cubic LiCu3HfS4 in #215
functional: DFT-HSE06
computed electronic band gap: 3.16 eV

orthorhombic antimony(III) oxide in #40
functional: DFT-HSE06
computed electronic band gap: 4.11 eV
experimental value: Sb2O3 (senarmontite, Fd-3m): band gap 4.2 eV

tetragonal Sr8NiSi in #129
functional: DFT-r2SCAN
computed electronic band gap: 0.00 eV

tetragonal Be2PtS3 in #131
functional: DD-r²SCANH with spin-orbit coupling
computed electronic band gap: 2.61 eV

tetragonal Sr2CuO2F2 in #139
functional: DFT-HSE06
computed electronic band gap: 2.23 eV

trigonal MgOs2O6 in #149
functional: DFT-r2SCAN
computed electronic band gap: 0.00 eV

trigonal NaBiNi2O6 in #149
functional: DFT-HSE06
computed electronic band gap: 2.43 eV

monoclinic Li4Pb2O3Cl2 in #12
functional: DFT-HSE06
computed electronic band gap: 3.35 eV

RbScTiO4 in P-1
functional: r²SCAN+rVV10
computed electronic band gap: 3.91 eV

SrLu2O4 in P2/m
functional: DFT-HSE06
computed electronic band gap: 4.50 eV

orthorhombic K2Hg3Se4 in #60
functional: DFT-HSE06
computed electronic band gap: 2.13 eV

KNaAl2H8 in R-3
functional: GW (G0W0 from r²SCAN)
computed electronic band gap: 8.14 eV

TlAuF4 in P4/m
functional: DFT-HSE06
computed electronic band gap: 2.42 eV

monoclinic BiHgS2Cl in #12
functional: DFT-HSE06
computed electronic band gap: 2.51 eV

monoclinic thallium gallium disulfide
functional: HSEsol
computed electronic band gap: 2.20 eV
experimental value: band gap 2.55 eV (monoclinic layered, 10 K)

tetragonal NaTiH5 in #85
functional: DFT-PBE
computed electronic band gap: 1.64 eV

monoclinic W2NiP3 in #12
functional: DFT-HSE06
computed electronic band gap: 0.00 eV

cubic TiOsZnSn in #216
functional: DFT-HSE06
computed electronic band gap: 0.33 eV

monoclinic V4C2N in #5
functional: DFT-r2SCAN
computed electronic band gap: 0.00 eV

hexagonal CrIr in #194
functional: DFT-r2SCAN
computed electronic band gap: 0.00 eV

monoclinic Pb(BF4)2 in #5
functional: DFT-r2SCAN
computed electronic band gap: 6.75 eV

Ca3Rh4CdIn2 in P-1, no spin
functional: DFT-r2SCAN
computed electronic band gap: 0.00 eV

monoclinic ordered K1.25Na0.75S in #6
functional: HSEsol
computed electronic band gap: 3.47 eV

orthorhombic Bi2InO3I3 in #59
functional: r²SCAN+rVV10
computed electronic band gap: 1.49 eV

monazite-type CaSO4 in P21/c
functional: DD-r²SCANH
computed electronic band gap: 10.52 eV

monoclinic lithium ozonide in #8
functional: DFT-r2SCAN
computed electronic band gap: 0.59 eV

hexagonal NaBaPtH3 in #194
functional: DFT-HSE06
computed electronic band gap: 1.85 eV

monoclinic mercury telluride in #13
functional: DFT-HSE06
computed electronic band gap: 1.03 eV
experimental value: HgTe (F-43m): band gap 0.0 eV (300 K)

Ni2FeOF5 in I41md
functional: r²SCAN+U
computed electronic band gap: 2.41 eV

cubic inverse perovskite Ca3SiO
functional: DFT-HSE06
computed electronic band gap: 0.44 eV
experimental value: Ca3SiO (Pnma): band gap 0.87 eV (powder, diffuse reflectance)

Li5Cu3S4 in Pm
functional: DD-r²SCANH with spin-orbit coupling
computed electronic band gap: 2.91 eV

trigonal SrCa2Bi2 in #164
functional: an optimally tuned hybrid with spin-orbit coupling
computed electronic band gap: 1.34 eV